Simulation summary

A sheet of InGaSTe (R3m) (3 layers) was studied in rVV10 (remark: doubtful), where its ionisation energy equals 6.05 eV.
The (100) surface plane of EuZnSbF (P4/nmm) (slab thickness = 8.5 Å) was studied in DFT (PBEsol), where its magnetic moment per atom equals 1.75 μB per atom.
Within DFT (r2SCAN), a neutral iron monovacancy (site 2 of 4) in Ti-Fe-Al compound Ti$_{3}$Fe$_{8}$Al (R3m) (36-site supercell) (remark: doubtful) is found to have a spin polarisation near the Fermi level of -5.11 %, a net spin magnetisation per cell of 36.35 Bohr magnetons and a largest atomic spin magnetic moment of 2.265 Bohr magnetons.
Within N12-SX, the (110) surface plane of NaCl-type RaO (slab thickness = 22.1 Å) (remark: doubtful: it includes the strain energy of another functional's geometry) is found to have a surface energy σ of 0.65 J/m^2.
Within DFT (PBEsol), the (100) surface plane of GaAl$_{2}$N$_{3}$ (gallium aluminum nitride) (I$\bar{4}$m2) (slab thickness = 7.8 Å) is found to have a calculated minimum direct energy gap of 2.255 eV. Measurements on GaAl2N3 (alloy, P63mc) find a band gap of 4.87 eV (film, optical transmittance and reflectance).
InGe (indium germanide) (P4/mmm) was studied in hybrid DFT (HSE06), where its calculated bandgap energy equals 0.00 eV.
Within HSE06+D3(BJ), an ultrathin sheet of TaPtSe$_{3}$Te (Cm) (2L) (remark: doubtful) is found to have a vacuum work function of 4.29 eV.
Within DFT (PBEsol), the (110) surface plane of Cu-Al compound Cu$_{2}$Al$_{5}$ (I4/mmm) (slab thickness = 9.9 Å) is found to have a surface energy σ of 1.24 J/m^2.
Cd substituting for Sb in Sb2Se2Te (R-3m) (1 in 14) was studied in hybrid DFT (HSE06), where its calculated largest E$_{g}$ near the Fermi energy equals 0.804 eV and its calculated electronic gap between occupied and empty levels equals 0.000 eV.
YZr2Ga (Cmcm) was studied in PET-OMAD-S (machine-learned potential), where its lowest zone-center optical phonon frequency (negative if imaginary) equals 60.53 cm⁻¹.
An antimony-on-germanium substitution in A15 Mo$_{3}$Ge (Pm$\bar{3}$n) (1 out of 8) was studied in PET-OMat-S (machine-learned potential), where its substitutional energy equals 1.09 eV.
Within hybrid DFT (HSE06), LiRuO3 (Pnma) is found to have an electronic density of states near the Fermi level (within about 0.4 eV) of 0.396 states/eV per atom.